Computed values

According to r²SCAN+rVV10, Be4(P2S6)3 [C2/m] has a volume of 20.6 Å³/atom.

At the r²SCAN+U level, Zn5Co19O32 [R3m] shows an electron mass (in the ab plane) of 1.1 m_e and an electron mass (along c) of 2.0 m_e.

At the DFT-r2SCAN level, Ba3TaNb4O15 [P4/mbm] shows a mean Bader basin volume (Ba) of 22.5 Å³, a mean Bader basin volume (Ta) of 9.0 Å³, a mean Bader basin volume (Nb) of 9.2 Å³ and a mean Bader basin volume (O) of 13.7 Å³.

According to r²SCAN+rVV10, Lu2O2ICl [C2/m] has a quadrupole coupling size (Cl) of 6.55 MHz and a highest NQR line (Cl) of 3.55 MHz.

At the DFT-HSE06 level, Cs2Cd2SnTe4 [C2/m] shows a calculated band gap of 1.48 eV.

At the DFT-r2SCAN level, NbVCP [P-6m2] shows a quadrupole coupling size (V) of 0.100 MHz, a highest NQR line (V) of 0.022 MHz, a field gradient Vzz (C) of 0.46 ×10²¹ V/m² and a field gradient's asymmetry (C) of 0.00.

At the r²SCAN+U level, MnHfSnO6 [P42nm] shows a field gradient Vzz (Mn) of 0.68 ×10²¹ V/m², a field gradient's asymmetry (Mn) of 0.45, a quadrupole coupling size (Mn) of 5.40 MHz, a highest NQR line (Mn) of 1.56 MHz, a field gradient Vzz (Hf) of 15.9 ×10²¹ V/m² and a field gradient's asymmetry (Hf) of 0.56.

At the DFT-r2SCAN level, Zr6Bi2Sb [P-62m] shows a nearest neighbours (Zr–Sb) of 2.82 Å and a nearest neighbours (Zr–Bi) of 2.97 Å.

At the r²SCAN+rVV10 level, Cs4Ce3USe8 [R-3m] shows an electrons per atom (filled shells, Cs 5p) of 6.0, a band centre from the valence band top (filled shells, Cs 5p) of -9.93 eV, an electrons per atom (filled shells, Ce 5d) of 1.7, an electrons per atom (filled shells, Ce 4f) of 1.2, a band centre from the valence band top (filled shells, Ce 4f) of -0.69 eV and an electrons per atom (filled shells, U 6d) of 1.9.

According to DFT-r2SCAN, HfTaC2 [R-3m] (remark: metallic, and in good metals electrons carry most of the heat) has an electronic thermal conductivity by Wiedemann Franz at 300 K of 44 W/(m K), a bulk over shear modulus of 1.33, a longitudinal sound speed of 6.58 km/s, a transverse sound speed of 4.03 km/s, a mean sound speed of 4.45 km/s, a Debye temperature of 583 K and a minimum lattice thermal conductivity of 1.6 W/(m K).

At the DFT-HSE06 level, AgGeO(AsO4) [C2/c] shows a calculated band gap of 2.35 eV.

According to r²SCAN+rVV10, K2PmYS4 [P2/m] has a distance to the next valence band of 0.00 eV.

According to DFT-r2SCAN, Au6ZnSn [C2/m] has an electrons per atom (filled shells, Au 5d) of 9.7, a band centre from the Fermi level (filled shells, Au 5d) of -4.48 eV, an electrons per atom (filled shells, Zn 3d) of 10, a band centre from the Fermi level (filled shells, Zn 3d) of -7.57 eV, an electrons per atom (filled shells, Sn 5s) of 1.7 and a band centre from the Fermi level (filled shells, Sn 5s) of -7.15 eV.

According to DFT-r2SCAN, Ti3Ni4Sb4 [I-42m] has an electron mass (in the ab plane) of 2.0 m_e and an electron mass (along c) of 0.71 m_e.

According to r²SCAN+rVV10, Tl2SiSe2S [C2/m] has an electron density of states mass of 2.1 m_e, an effective density of conduction states at 300 K of 7.8e+19 per cm³, a distance to the next conduction band of 0.21 eV, a hole mass of 0.68 m_e, a hole density of states mass of 2.1 m_e and an effective density of valence states at 300 K of 7.5e+19 per cm³.

At the r²SCAN+rVV10 level, Ti2CTe2 [P-3m1] shows a volume of 18.9 Å³/atom.

According to DFT-HSE06, silver(I) carbonate (Ag2CO3) [C2/c] has a calculated least direct gap of 2.99 eV and a calculated band gap with spin-orbit coupling of 2.09 eV. Measurements on Ag2CO3 (P21/m) find an optical gap of 2.36 eV (from a Tauc plot for an indirect gap, at an unstated temperature, by diffuse reflectance, on a powder).

According to r²SCAN+rVV10, Rb4Np3HfS8 [R-3m] has a volume of 27.0 Å³/atom.

At the DFT-r2SCAN level, Pd5SnBi [P4/mmm] shows a volume of 18.0 Å³/atom.

According to DFT-r2SCAN, V4ZnAlN2 [P-6m2] has a log moment slope with log volume of 3.56 and a hydrostatic bulk modulus of 171 GPa.

At the r²SCAN+U+rVV10 level, CsTlCo2Cl6 [C2/c] shows a net moment of 0.00 μB/atom.

At the DFT-r2SCAN level, Pt3Se2 [R32] shows a states at the Fermi level of 0.42 per eV per atom.

At the DFT-r2SCAN level, ScZrAu2 [Pm] shows a calculated band gap with spin-orbit coupling of 0.00 eV.

According to r²SCAN shifted to the HSE06 gap, M'-terbium tantalate has a refractive index at long wavelengths of 2.04, an electronic permittivity of 4.16, a refractive index at 589 nm of 2.07, a birefringence at long wavelengths of 0.114, a birefringence at 589 nm of 0.124 and a Abbe number of 44.

According to DFT-r2SCAN, Nb4InC2P [P-6m2] has an interband ε2 (0.5 eV) of 45, an interband ε2 (0.75 eV) of 25, an interband ε2 (1 eV) of 32, an interband ε2 (1.25 eV) of 19, an interband ε2 (1.5 eV) of 20 and an interband ε2 (2 eV) of 19.

According to r²SCAN+rVV10, CsAg3Cl4 [Cmmm] has an electron mass (along a) of 0.28 m_e, an electron mass (along b) of 0.37 m_e and an electron mass (along c) of 0.73 m_e.

At the DFT-r2SCAN level, CaSeO3 [P21/m] shows a mean Bader charge (Ca) of 1.68 e, a mean Bader charge (Se) of 2.01 e and a mean Bader charge (O) of -1.23 e.

At the DFT-r2SCAN level, Cu4AuAl [C2/m] shows an energy of formation of -0.15 eV/atom.

According to DFT-r2SCAN, ScTiNi4Ga2 [P-6m2] has an absorption of a small sphere in water (400 to 700 nm) of 14 μm²/μm³ and an absorption of a small sphere in water (700 to 1350 nm) of 5.8 μm²/μm³.

At the DFT-r2SCAN level, NbV8W3 [P3m1] shows a resistivity times mean free path along worst axis of 19.5 ×10⁻¹⁶ Ω m².

At the DFT-r2SCAN level, AgCd3Zr3F20 [P63/m] shows an electron density of states mass of 4.6 m_e, an effective density of conduction states at 300 K of 2.5e+20 per cm³, a distance to the next conduction band of its spin of 4.55 eV, a hole mass of 0.62 m_e, a hole density of states mass of 4.1 m_e and an effective density of valence states at 300 K of 2.1e+20 per cm³.

At the DFT-r2SCAN level, U2Ni12P7 [P-6] shows a largest spin moment within a sphere of 2.08 μB.